crystal, symmetry, system, observed, theory, remark, result
wurtzite CdSe, P63mc, -1.5% uniaxial strain along [0001], unstrained CdSe (P63mc): band gap = 1.7 eV (300 K), HSE06@PBE, -, calculated minimum vertical band gap 1.481 eV
Ta2AsP, Imm2, "+1.6% biaxial strain in the (100) plane, other dimensions held", -, PBEsol, "doubtful: the k-mesh, or the interpolation on it, may be too coarse", DOS within ~0.2 eV of EF 0.142 states/eV per atom
AgIn2, R3m, at 0.5 GPa, -, PBE, -, change in cell volume -1.150 %
rhombohedral AgSbS2, R3m, -, -, r2SCAN, -, elastic stiffness coefficient c33 137.8 GPa; elastic stiffness coefficient c44 2.16 GPa; ν_VRH 0.421; longitudinal wave velocity of the polycrystalline aggregate 3.828 km/s; S-wave velocity of the polycrystalline material 1.411 km/s; Debye temperature from elastic constants 166.4 K
trigonal In2Ti4NO, P-3m1, -, -, MACE-MPA-0 (machine-learned potential), -, bulk modulus K 137 GPa
TiN, -, -, "shear modulus = 173 GPa (Brillouin scattering), Young's modulus = 340 GPa, C11 = 625 GPa (cubic), C12 = 165 GPa (cubic)", PBEsol, -, DOS within ~0.2 eV of EF 0.401 states/eV per atom; avg. Fermi velocity vF 7.327 10⁵ m/s; Hill shear modulus 199.4 GPa; aggregate Young's modulus Y (VRH) 489.9 GPa; elastic stiffness coefficient c11 640.2 GPa; elastic stiffness coefficient c12 131.1 GPa
NdRh3C, Pm-3m, +1.5% biaxial strain in the (001) plane, -, revPBE, -, average volume per atom 16 Å³/atom
tetragonal TiPbO2S, P4/mmm, -, -, PBEsol, -, average volume per atom 15 Å³/atom
monoclinic SnHfTe2Se2, C2, -0.75% [100] uniaxial strain, -, PBE, -, me* 0.59 m0
trigonal FeHgCaF6, P-31c, -, -, PBE+U, -, largest atomic spin magnetic moment 4.420 μ_B
monoclinic AlGa3O6, Cm, +1.5% [001] uniaxial strain, "Al0.5Ga1.5O3 (alloy, monoclinic beta, C2/m): band gap = 5.15 eV (film, XPS energy loss onset)", HSE06@PBE, -, calculated minimum vertical band gap 4.175 eV
trigonal SnO2, P3_221, at a pressure of 4 GPa, "SnO2 (tetragonal, P42/mnm) at ambient pressure: band gap = 3.6 eV", HSE06@PBE, -, calculated minimum vertical band gap 2.954 eV
Al2PCl, R-3m, -, -, PBE, -, average volume per atom 20 Å³/atom
trigonal Co2MgO3, P3m1, -, -, rigid-ion Morse (force field), -, Hill shear modulus 31.98 GPa; aggregate Young's modulus Y (VRH) 88.05 GPa; elastic stiffness coefficient c11 183.4 GPa; elastic stiffness coefficient c12 95.03 GPa; elastic stiffness coefficient c13 78.93 GPa; elastic stiffness coefficient c33 199.7 GPa
orthorhombic Si3Ge5, Pmm2, ε_biax = -0.75% in the (100) plane, -, PBEsol, -, average volume per atom 22 Å³/atom
PdNiGeSi, Pm, -, -, PBE, -, mass density 7.666 g/cm3; ⟨dNN⟩ 2.379 Å; cell length a 5.502 Å; cell length b 3.461 Å; lattice parameter c 6.047 Å; β (conventional cell) 90.03 deg
orthorhombic Hg2CoHf3Y3, Amm2, -1.6% [010] uniaxial strain, -, PBEsol, -, cell length a 3.492 Å; cell length b 14.01 Å; lattice parameter c 8.296 Å; mass density 10.33 g/cm3; ⟨dNN⟩ 2.812 Å; shortest Co–neighbor distance in the first coordination shell 2.498 Å
cubic K2SnCl6, Fm-3m, -, -, PBEsol, -, me* 0.44 m0
orthorhombic SnZnCdO4, Pmma, -, -, PBE, -, E_form -1.4 eV/atom
trigonal PtCs2C2, P-3m1, -, -, GLLB-SC, -, calculated E_gap 2.7 eV
trigonal AlGa5P4As2, P3m1, -0.8% [11-20] uniaxial strain, -, PET-OMat-S (machine-learned potential), -, average volume per atom 22 Å³/atom
InGa3Al2P6, P-4m2, -, -, PBE0@PBE, -, calculated E_gap 2.7 eV
cubic AlFe2Cr, Fm-3m, -, -, LDA, -, largest atomic spin magnetic moment 0.630 μ_B
monoclinic TaLaPb2O6, C2/m, -, -, PBE, -, calculated minimum vertical band gap 2.045 eV
Bi2ScAlO6, P4/mmm, -, -, TPSS, doubtful, hole conductivity effective mass (directional harmonic mean) 1.424 m0
Ba3N, P63/mcm, -, -, PET-OMat-S (machine-learned potential), -, average volume per atom 46 Å³/atom
hexagonal BaGeO3, P6_3/mmc, -, -, PBEsol, -, calculated minimum vertical band gap 3.655 eV
trigonal TiZrSe2S2, P3m1, ε_biax = +0.5% in the (0001) plane, -, PBE+D3(BJ), -, calculated E_gap 0.0 eV
cubic perovskite TiBaO3, -, ε_biax = -0.75% in the (110) plane, unstrained TiBaO3 (Pm-3m): volume = 12.87 Å³/atom (diffraction), PBE, -, average volume per atom 13 Å³/atom
rhombohedral PdPtK4F12, R-3m, -, -, PET-MAD-S 1.6 (machine-learned potential), without LO-TO splitting, top zone-centre optical mode 630 cm-1
tetragonal InScN2, P4/mmm, "uniaxial strain ∥ [110]: +3.6%, transverse dimensions constant", -, HSE06, -, calculated minimum vertical band gap 1.479 eV
SnSi3O8, Fmm2, -, -, r2SCAN, -, me* 0.86 m0